Computed values

With HSE06+D3, we obtain for InGa2TeSe2 [P3m1] (+2% biaxial strain in the (0001) plane) a lattice parameter a of 4.034 angstrom, a c lattice constant of 24.97 angstrom, a ρ of 5.094 g/cc, a mean nearest-neighbor separation of 2.583 angstrom, a shortest Se–neighbor distance in the first coordination shell of 2.544 angstrom and a longest center-to-vertex distance in the Se coordination polyhedron of 2.639 angstrom. Calculations on Zr5TaGe4 [P4/m] (+1% biaxial strain in the (001) plane) with r2SCAN yield a lattice parameter a of 7.154 angstrom, a c lattice constant of 3.741 angstrom, a ρ of 8.045 g/cc, a mean nearest-neighbor separation of 2.709 angstrom, a shortest Zr–neighbor distance in the first coordination shell of 2.744 angstrom and a longest center-to-vertex distance in the Zr coordination polyhedron of 2.903 angstrom. With r2SCAN, we obtain for Cu$_{2}$Ni$_{3}$Sn$_{2}$ [C2/m, monoclinic] (ε$_{biax}$ = -0.75% in the (001) plane) a lattice parameter a of 11.30 angstrom, a lattice parameter b of 3.996 angstrom, a c lattice constant of 4.925 angstrom, a ρ of 8.235 g/cc, a mean nearest-neighbor separation of 2.443 angstrom and a shortest Sn–neighbor distance in the first coordination shell of 2.499 angstrom. Calculations on Ta4Al2CN [P-31m] with r2SCAN yield a lattice parameter a of 5.234 angstrom, a c lattice constant of 14.18 angstrom, a ρ of 11.91 g/cc and a mean nearest-neighbor separation of 2.345 angstrom. Calculations on Na2IrF6 [P-31m] (+0.5% biaxial strain in the (0001) plane) with HSE06 yield a lattice parameter a of 5.506 angstrom, a c lattice constant of 4.667 angstrom, a ρ of 4.772 g/cc, a mean nearest-neighbor separation of 2.024 angstrom, a shortest F–neighbor distance in the first coordination shell of 1.939 angstrom and a longest center-to-vertex distance in the F coordination polyhedron of 1.939 angstrom. Calculations on Ta$_{3}$Ru$_{4}$Cu [Pmmm, orthorhombic] with PBEsol yield a lattice parameter a of 3.247 angstrom, a lattice parameter b of 4.261 angstrom, a c lattice constant of 8.559 angstrom, a ρ of 14.17 g/cc and a mean nearest-neighbor separation of 2.621 angstrom. With r²SCAN+D3(BJ), we obtain for TiZr2S5Se [Cm] (-0.75% biaxial strain in the (001) plane) a lattice parameter a of 13.17 angstrom, a lattice parameter b of 3.585 angstrom, a c lattice constant of 8.600 angstrom, a ρ of 3.976 g/cc, a mean nearest-neighbor separation of 2.500 angstrom and a shortest S–neighbor distance in the first coordination shell of 2.424 angstrom. Calculations on In$_{2}$SbAs [P-6m2, hexagonal] (pressurized to 1 GPa) with r2SCAN yield a lattice parameter a of 4.075 angstrom, a c lattice constant of 21.27 angstrom, a ρ of 6.943 g/cc, a mean nearest-neighbor separation of 2.904 angstrom, a shortest As–neighbor distance in the first coordination shell of 2.820 angstrom and a longest center-to-vertex distance in the As coordination polyhedron of 2.917 angstrom. Calculations on SrCu$_{6}$F$_{8}$ [R-3, rhombohedral] with r2SCAN yield a lattice parameter a of 8.540 angstrom, a c lattice constant of 8.838 angstrom, a ρ of 5.540 g/cc, a mean nearest-neighbor separation of 2.006 angstrom, a shortest Cu–neighbor distance in the first coordination shell of 1.962 angstrom and a longest center-to-vertex distance in the Cu coordination polyhedron of 2.159 angstrom. With PBEsol, we obtain for CrBi$_{4}$Te$_{7}$ [C2/m, monoclinic] (ε$_{biax}$ = +0.8% in the (010) plane) a lattice parameter a of 14.14 angstrom, a lattice parameter b of 4.286 angstrom, a c lattice constant of 13.16 angstrom, a ρ of 7.662 g/cc, a mean nearest-neighbor separation of 2.935 angstrom and a shortest Te–neighbor distance in the first coordination shell of 2.705 angstrom. Calculations on TaRuCo$_{2}$ [I4/mmm, tetragonal] (ε$_{biax}$ = +0.8% in the (001) plane) with r2SCAN yield a lattice parameter a of 3.736 angstrom, a c lattice constant of 7.360 angstrom, a ρ of 12.93 g/cc, a mean nearest-neighbor separation of 2.622 angstrom, a shortest Ru–neighbor distance in the first coordination shell of 2.622 angstrom and a longest center-to-vertex distance in the Ru coordination polyhedron of 2.642 angstrom. Calculations on MgScRhPt [F-43m, cubic] with r2SCAN yield a lattice parameter a of 6.350 angstrom, a ρ of 9.526 g/cc and a mean nearest-neighbor separation of 2.750 angstrom. Calculations on Nb$_{5}$Ir$_{7}$ [Pmm2, orthorhombic] (-1.2% [010] uniaxial strain) with r2SCAN yield a lattice parameter a of 2.837 angstrom, a lattice parameter b of 13.55 angstrom, a c lattice constant of 4.849 angstrom, a ρ of 16.13 g/cc, a mean nearest-neighbor separation of 2.737 angstrom and a shortest Ir–neighbor distance in the first coordination shell of 2.704 angstrom. Calculations on CuC2N3 [Cmcm] with HSE06+D3 yield a lattice parameter a of 3.610 angstrom, a lattice parameter b of 6.276 angstrom, a c lattice constant of 15.65 angstrom, a ρ of 2.427 g/cc, a mean nearest-neighbor separation of 1.290 angstrom and a shortest Cu–neighbor distance in the first coordination shell of 1.809 angstrom. Experiment gives it a = 3.563, b = 6.111, c = 15.259 Å (293 K, powder X-ray diffraction, on the paper's own axes). Calculations on Sr2FeMoO6 [Fm-3m] with PBEsol yield a lattice parameter a of 7.866 angstrom, a ρ of 5.773 g/cc and a mean nearest-neighbor separation of 2.105 angstrom. As measured, it has a = 7.888 Å (double perovskite). As measured, Sr2FeMoO6 (double perovskite, P4/mmm) has a density of 5714 kg/m³. Calculations on Ge$_{3}$Si$_{6}$C$_{5}$ [R3m, rhombohedral] with r²SCAN+rVV10 yield a lattice parameter a of 2.931 angstrom, a c lattice constant of 72.53 angstrom, a ρ of 4.123 g/cc, a mean nearest-neighbor separation of 1.986 angstrom, a shortest C–neighbor distance in the first coordination shell of 1.519 angstrom and a longest center-to-vertex distance in the C coordination polyhedron of 1.944 angstrom. Calculations on Sn$_{2}$S$_{3}$Se [Cm, monoclinic] with r²SCAN+D3(BJ) yield a lattice parameter a of 13.65 angstrom, a lattice parameter b of 3.702 angstrom, a c lattice constant of 6.404 angstrom, a ρ of 4.789 g/cc and a mean nearest-neighbor separation of 2.592 angstrom. Calculations on BaHfAs$_{2}$O$_{8}$ [C2/m, monoclinic] with HSE06 yield a lattice parameter a of 8.729 angstrom, a lattice parameter b of 5.563 angstrom, a c lattice constant of 7.979 angstrom, a ρ of 5.094 g/cc, a mean nearest-neighbor separation of 1.800 angstrom and a β (conventional cell) of 92.67 °. Calculations on YScSe [P4/nmm, tetragonal] with r2SCAN yield a lattice parameter a of 4.042 angstrom, a c lattice constant of 8.047 angstrom, a ρ of 5.376 g/cc, a mean nearest-neighbor separation of 2.910 angstrom, a shortest Sc–neighbor distance in the first coordination shell of 2.858 angstrom and a longest center-to-vertex distance in the Sc coordination polyhedron of 2.887 angstrom. Calculations on Ti$_{2}$Pt$_{3}$S$_{3}$Se$_{7}$ [P3m1, trigonal] (pressurized to 1 GPa) with r²SCAN+D3(BJ) yield a lattice parameter a of 3.603 angstrom, a c lattice constant of 27.08 angstrom, a ρ of 7.256 g/cc, a mean nearest-neighbor separation of 2.478 angstrom, a shortest Ti–neighbor distance in the first coordination shell of 2.449 angstrom and a longest center-to-vertex distance in the Ti coordination polyhedron of 2.576 angstrom. Calculations on InB3N2P2 [Pmm2] (+1.5% biaxial strain in the (010) plane) with r²SCAN+rVV10 yield a lattice parameter a of 3.110 angstrom, a lattice parameter b of 6.678 angstrom, a c lattice constant of 5.591 angstrom, a ρ of 3.392 g/cc, a mean nearest-neighbor separation of 1.735 angstrom and a shortest N–neighbor distance in the first coordination shell of 1.407 angstrom. Calculations on SbTeSe3 [P21/m] with r2SCAN yield a lattice parameter a of 6.530 angstrom, a lattice parameter b of 4.259 angstrom, a c lattice constant of 11.17 angstrom, a ρ of 5.248 g/cc, a mean nearest-neighbor separation of 2.637 angstrom and a β (conventional cell) of 97.92 °. With HSE06+D3, we obtain for C2H6Hg [P21/c] a lattice parameter a of 4.039 angstrom, a lattice parameter b of 7.866 angstrom, a c lattice constant of 7.309 angstrom, a ρ of 3.783 g/cc, a mean nearest-neighbor separation of 1.204 angstrom and a β (conventional cell) of 119.3 °. Calculations on MoNbC$_{2}$ [P-6m2, hexagonal] (pressurized to 5 GPa) with r2SCAN yield a lattice parameter a of 3.000 angstrom, a c lattice constant of 5.402 angstrom, a ρ of 8.398 g/cc, a mean nearest-neighbor separation of 2.181 angstrom and an avg. NN distance at the Mo site (6 neighbors) of 2.165 angstrom. Calculations on Cu$_{2}$InGaS$_{4}$ [I-42m, tetragonal] (pressurized to 6 GPa) with HSE06 yield a lattice parameter a of 5.328 angstrom, a c lattice constant of 10.60 angstrom, a ρ of 4.855 g/cc, a mean nearest-neighbor separation of 2.280 angstrom, a shortest Cu–neighbor distance in the first coordination shell of 2.266 angstrom and a longest center-to-vertex distance in the Cu coordination polyhedron of 2.266 angstrom. With r2SCAN, we obtain for V$_{4}$Al$_{3}$ [I4/mmm, tetragonal] a lattice parameter a of 3.133 angstrom, a c lattice constant of 20.24 angstrom, a ρ of 4.758 g/cc and a mean nearest-neighbor separation of 2.574 angstrom. With HSE06, we obtain for Ba$_{5}$SnS$_{6}$ [C2/m, monoclinic] (ε$_{biax}$ = -3% in the (100) plane) a lattice parameter a of 7.906 angstrom, a lattice parameter b of 13.01 angstrom, a c lattice constant of 7.501 angstrom, a ρ of 4.530 g/cc, a mean nearest-neighbor separation of 3.070 angstrom and a shortest Ba–neighbor distance in the first coordination shell of 3.111 angstrom. Calculations on Cd$_{6}$TiO$_{8}$ [Fm-3m, cubic] (pressurized to 2 GPa) with HSE06 yield a lattice parameter a of 9.285 angstrom, a ρ of 7.055 g/cc, a mean nearest-neighbor separation of 2.164 angstrom, a shortest Cd–neighbor distance in the first coordination shell of 2.321 angstrom, a longest center-to-vertex distance in the Cd coordination polyhedron of 2.346 angstrom and a volumetric change of -1.427 %. Calculations on sodium titanium disulfide [P-3m1, trigonal] (pressurized to 5 GPa) with r2SCAN yield a lattice parameter a of 3.438 angstrom, a c lattice constant of 6.632 angstrom, a ρ of 3.302 g/cc, a mean nearest-neighbor separation of 2.521 angstrom, a shortest Ti–neighbor distance in the first coordination shell of 2.450 angstrom and a longest center-to-vertex distance in the Ti coordination polyhedron of 2.450 angstrom. With r2SCAN, we obtain for In$_{2}$B$_{2}$NAs$_{3}$ [Amm2, orthorhombic] (pressurized to 6 GPa) a lattice parameter a of 2.741 angstrom, a lattice parameter b of 7.143 angstrom, a c lattice constant of 13.40 angstrom, a ρ of 6.202 g/cc, a mean nearest-neighbor separation of 2.020 angstrom and a shortest N–neighbor distance in the first coordination shell of 1.491 angstrom. With r2SCAN, we obtain for TaNb$_{5}$P$_{6}$ [Amm2, orthorhombic] (ε$_{biax}$ = -2% in the (100) plane) a lattice parameter a of 6.738 angstrom, a lattice parameter b of 3.262 angstrom, a c lattice constant of 16.97 angstrom, a ρ of 7.404 g/cc, a mean nearest-neighbor separation of 2.526 angstrom and a shortest Nb–neighbor distance in the first coordination shell of 2.527 angstrom. Calculations on Cr3Ni5 [Cmmm] with PBEsol (remark: doubtful) yield a lattice parameter a of 6.957 angstrom, a lattice parameter b of 7.200 angstrom, a c lattice constant of 3.436 angstrom, a ρ of 8.672 g/cc and a mean nearest-neighbor separation of 2.439 angstrom.